Simulation summary

- trigonal HfZr2S3Se3 (#156): rVV10 calculated bandgap 0.59 eV
- tetragonal HfIr4Al3 (#123): PET-OMat-S (machine-learned potential) G_Hill 104.6 GPa, VRH-averaged elastic modulus E 270.6 GPa, C11 335.3 GPa, C12 157.3 GPa, C13 164.5 GPa, C33 328.7 GPa
- CaRuZn (Imma): r2SCAN+SOC formation energy per atom -0.19 eV/atom
- orthorhombic Ba2MnCo3Sb4 (#21): DFT-PBEsol formation energy per atom -0.33 eV/atom
- NbIrCo2 (P4/mmm), -0.8% biaxial strain in the (110) plane: PET-OMat-S (machine-learned potential) V/N 13.1 Å^3/atom
- tetragonal Rb2CdGeSe4 (#121): r2SCAN+D3(BJ) lowest Γ-point phonon frequency excluding acoustic modes (imaginary reported as negative) 55.41 cm^-1, average electronic part of the relative permittivity 4.973, zero-frequency electronic refractive index (directional average) 2.230, birefringence (ne − no) 0.302
- tetragonal Sr2HgGe (#139): DFT-HSE06 V/N 30.1 Å^3/atom
- cubic TaCo2Al (#225), -2.25% biaxial strain parallel to (001): DFT-PBEsol total magnetic moment per atom 0.43 Bohr magnetons per atom [expt.: unstrained TaCo2Al (Fm-3m): saturation moment per atom = 0.375 μB]
- CaGa2O4 (P21): AM05 calculated bandgap 3.17 eV
- layered LiCoO2 (R-3m), +3.6% uniaxial strain along [1-100], other dimensions held: DFT-r2SCAN average nearest-neighbor distance ⟨dNN⟩ 1.968 Å, shortest Co nearest-neighbour distance 1.925 Å, maximum first-shell bond length around cobalt 1.945 Å
- BaRh3Ge2 (P6/mmm): DFT-PBEsol lowest Γ-point phonon frequency excluding acoustic modes (imaginary reported as negative) 57.59 cm^-1
- hexagonal lutetium monotelluride (#187), in the ZrTe lattice: DFT-r2SCAN average nearest-neighbor distance ⟨dNN⟩ 2.928 Å, mean bond length between the Lu site and its 6 nearest neighbours 2.928 Å
- geikielite (magnesium titanate), uniaxial [1-100] strain of -1.2%: CHGNet 0.3.0 (machine-learned potential) energy relative to the unstrained structure 0.829 meV atom⁻¹, uniaxial stress σ (positive in tension) -2.108 GPa
- orthorhombic Rb4AlGa3Si2Ge2 (#44), uniaxial [001] strain of +0.8%: DFT-PBEsol lowest Γ-point phonon frequency excluding acoustic modes (imaginary reported as negative) 44.83 cm^-1
- monoclinic Tl2PdHgCl6 (#12): mBEEF calculated minimum direct band gap 1.869 eV
- cubic CdLa3O (#221), uniaxial [110] strain of +2%: DFT-PBEsol lowest Γ-point phonon frequency excluding acoustic modes (imaginary reported as negative) 66.14 cm^-1